{"compound": "Ga2AlSb3", "space_group": "No. 156", "method": "HSE", "lowest optical phonon at the zone centre (negative if imaginary) [cm⁻¹]": 30.96}
{"compound": "Ga4AlP3As2", "space_group": "Imm2", "method": "r²SCAN", "remark": "doubtful", "mean electron effective mass [electron masses]": 0.33}
{"compound": "Ca2H3Cl", "space_group": "No. 164", "method": "GGA-PBEsol", "remark": "doubtful: it relaxed to a cell whose proportions differ from the given one's by over 8%", "volume [Å³ per atom]": 13.5}
{"compound": "CaRhNiSi2", "space_group": "No. 119", "method": "r²SCAN", "remark": "without LO-TO splitting", "highest zone-center phonon frequency [cm⁻¹]": 379}
{"compound": "W3Hg", "space_group": "No. 223", "system": "at the lattice parameters of Ta3Hg", "method": "HISS", "lowest optical phonon at the zone centre (negative if imaginary) [cm⁻¹]": 15.81}
{"compound": "NiAl4", "space_group": "No. 166", "method": "r²SCAN-L", "volume [Å³ per atom]": 14.3}
{"compound": "Na2Au2Se3S", "space_group": "No. 38", "method": "GGA-PBEsol", "hole mass (harmonic mean over directions) [m_e]": 0.773}
{"compound": "Ga5P3As2", "space_group": "Imm2", "measured": "GaAs0.4P0.6 (alloy, F-43m): band gap 2.1 eV (300 K)", "method": "r²SCAN", "calculated band gap [eV]": 1.64}